First-principles data

At the rev-vdW-DF2 level, ordered SnSe0.5S0.5 (space group Pmc21) shows a mh* (harmonic average over directions) of 0.328 mₑ.
At the DFT-PBEsol level, CsCl-type CsBr (remark: doubtful) shows a mh* (harmonic average over directions) of 1.007 mₑ.
According to r2SCAN+D3(BJ), 2H-WSe2 (space group P63/mmc) has a mh* (harmonic average over directions) of 0.812 mₑ. When WSe2 (1H monolayer, P63/mmc) is measured, the hole mass is 0.4 m_e (monolayer, doped, scanning SET compressibility).
According to AM05, Li2SrTaNbO7 (space group P4/mmm) (2:2 superlattice) has a mh* (harmonic average over directions) of 1.681 mₑ.
At the DFT (r2SCAN) level, LaYH2O4 (space group Pm) (1:1 superlattice) shows a mh* (harmonic average over directions) of 2.199 mₑ.
At the WC level, Cd3ZnS2Te2 (space group Pm) (remark: doubtful: the gap is so narrow that the bands may be inverted) shows a mh* (harmonic average over directions) of 0.148 mₑ.
According to DFT (LDA), CaPbSn2F4I4 (space group P4mm) (1:1 superlattice) has a mh* (harmonic average over directions) of 1.880 mₑ, a modulus of rigidity (Hill average) of 16.53 GPa, an E_Hill of 42.39 GPa, an elastic stiffness constant C11 of 77.38 GPa, an elastic stiffness constant C12 of 27.84 GPa and an elastic stiffness constant C13 of 25.09 GPa.
According to DFT (r2SCAN), the barium strontium titanium oxide BaSrTi2O6 (space group P4/mmm) (2:2 superlattice) (remark: doubtful) has a mh* (harmonic average over directions) of 1.266 mₑ.